Calculated properties

crystal, symmetry, case, method, result, lab value
Sc₂Ni₁₂Ge₇, "P6̄, No. 174", -, r²SCAN, shear modulus of elasticity 54 GPa; Young's modulus of elasticity 146 GPa, -
Cs2CdTe2, Ibam, (010) surface, r2SCAN+rVV10, surface energy per unit area 0.17 J m⁻², -
BeZn2Si3As6, I-42d, -, r²SCAN, D_calc 4.52 g cm⁻³; decomposition energy (negative if stable) 12 meV/atom; cohesive energy per atom 3.44 eV/atom, -
AgF (silver fluoride), "P6₃/mmc, No. 194", -, HSE06, calculated bandgap energy 1.51 eV, AgF (Fm-3m): band gap 2.8 eV (4.8 K)